First-principles data

PBE+U gives Gd$_3$CoAu$_5$ (No. 148) a lattice constant a of 8.558 Å and a lattice constant c of 18.35 Å. DFT (PBEsol) predicts that tetragonal spinel LiZnNbO$_4$ (uniaxial strain ∥ [001]: +1.6%) has a lattice constant a of 6.029 Å, a lattice constant c of 8.481 Å, a density of 4.938 g/cm³, a mean distance to the nearest neighbour of 1.931 Å, a shortest distance from Nb to its first shell of neighbours of 1.869 Å and a longest distance from Nb to its first shell of neighbours of 2.152 Å. In experiments on unstrained LiZnNbO4 (P4122), a = 6.082, c = 8.382 Å (293 K, diffraction). DFT (PBEsol) predicts that Ta$_2$W$_3$CN$_4$ (No. 38) (uniaxial strain ∥ [001]: +0.5%) has a lattice constant a of 2.849 Å, a lattice constant b of 2.890 Å, a lattice constant c of 25.18 Å, a density of 15.72 g/cm³, a mean distance to the nearest neighbour of 2.193 Å and a shortest distance from C to its first shell of neighbours of 2.194 Å. DFT (PBE) gives Sr2HfSnO6 (P4/mmm) (at 1.5 GPa) a lattice constant a of 4.121 Å, a lattice constant c of 8.185 Å, a density of 6.790 g/cm³, a mean distance to the nearest neighbour of 2.219 Å, a shortest distance from Hf to its first shell of neighbours of 2.054 Å and a longest distance from Hf to its first shell of neighbours of 2.061 Å. DFT (PBEsol) gives Ga$_2$PN (No. 115) (P$\bar{4}$m2 atomic arrangement) a lattice constant a of 3.522 Å, a lattice constant c of 4.953 Å, a density of 4.983 g/cm³ and a mean distance to the nearest neighbour of 2.099 Å. DFT (PBEsol) gives RhPtCuAl (No. 216) (P = 6 GPa) a lattice constant a of 5.986 Å, a density of 12.03 g/cm³, a mean distance to the nearest neighbour of 2.592 Å, a shortest distance from Pt to its first shell of neighbours of 2.592 Å, a longest distance from Pt to its first shell of neighbours of 2.592 Å and a change in volume of -2.712 %. r2SCAN meta-GGA predicts that Pd5IrGeSi2 (Amm2) (-1.5% biaxial strain in the (010) plane) has a lattice constant a of 3.661 Å, a lattice constant b of 11.10 Å, a lattice constant c of 6.437 Å, a density of 10.84 g/cm³, a mean distance to the nearest neighbour of 2.440 Å and a shortest distance from Si to its first shell of neighbours of 2.324 Å. DFT (PBE) gives PrCoP$_4$ (No. 55) a lattice constant a of 8.118 Å, a lattice constant b of 15.88 Å and a lattice constant c of 3.536 Å. DFT (PBEsol) predicts that Cs$_2$Pb$_2$Br$_3$I$_3$ (No. 65) has a lattice constant a of 12.21 Å, a lattice constant b of 12.60 Å, a lattice constant c of 5.836 Å, a density of 4.814 g/cm³, a mean distance to the nearest neighbour of 3.162 Å and a shortest distance from Br to its first shell of neighbours of 2.941 Å. DFT (PBEsol) predicts that MoAl$_3$ (No. 139) (uniaxial strain ∥ [110]: +1.6%) has a lattice constant a of 3.806 Å, a lattice constant c of 8.273 Å, a density of 4.903 g/cm³, a mean distance to the nearest neighbour of 2.670 Å, a shortest distance from Mo to its first shell of neighbours of 2.670 Å and a longest distance from Mo to its first shell of neighbours of 2.810 Å. DFT (PBEsol) predicts that PbTaTe$_3$ (No. 194) (P = 2 GPa) has a lattice constant a of 7.530 Å, a lattice constant c of 5.680 Å, a density of 9.180 g/cm³, a mean distance to the nearest neighbour of 2.910 Å, a shortest distance from Te to its first shell of neighbours of 2.774 Å and a longest distance from Te to its first shell of neighbours of 2.774 Å. r2SCAN meta-GGA gives Hf$_2$ZrMoN$_4$ (No. 99) a lattice constant a of 3.179 Å, a lattice constant c of 9.025 Å, a density of 10.93 g/cm³, a mean distance to the nearest neighbour of 2.168 Å, a shortest distance from N to its first shell of neighbours of 2.072 Å and a longest distance from N to its first shell of neighbours of 2.453 Å. r2SCAN meta-GGA predicts that MgSnO$_2$ (No. 74) (Imma atomic arrangement) has a lattice constant a of 5.468 Å, a lattice constant b of 5.527 Å, a lattice constant c of 8.986 Å, a density of 4.281 g/cm³ and a mean distance to the nearest neighbour of 2.043 Å. DFT-LDA predicts that FeCr$_2$Se$_4$ (No. 12) ((010) biaxial strain, ε = -3%) has a lattice constant a of 11.75 Å, a lattice constant b of 3.339 Å, a lattice constant c of 5.731 Å, a density of 7.797 g/cm³, a mean distance to the nearest neighbour of 2.313 Å and a shortest distance from Se to its first shell of neighbours of 2.290 Å. Experimentally, unstrained FeCr2Se4 (monoclinic, NiAs-related, C2/m) has a density of 5.71 g/cm³ (X-ray). DFT (PBEsol) predicts that Mg2CdFeO4 (P4/mmm) (at 10 GPa) has a lattice constant a of 3.921 Å, a lattice constant c of 5.598 Å, a density of 5.418 g/cm³, a mean distance to the nearest neighbour of 2.072 Å, a shortest distance from Mg to its first shell of neighbours of 2.407 Å and a longest distance from Mg to its first shell of neighbours of 2.411 Å. DFT (PBEsol) gives a two-dimensional structure of GeSSe a lattice constant a of 3.477 Å, a shortest distance from S to its first shell of neighbours of 2.431 Å and a longest distance from S to its first shell of neighbours of 2.431 Å.